Benchmark for MgCuP (Pnma)

Lattice thermal conductivity at 300 K
- calculated, r²SCAN: 2.5 W/(m K)
- experiment: 2.5 W/(m K) (thermal conductivity, polycrystal, 340 K, less the electrons' part, total conductivity less Wiedemann-Franz part)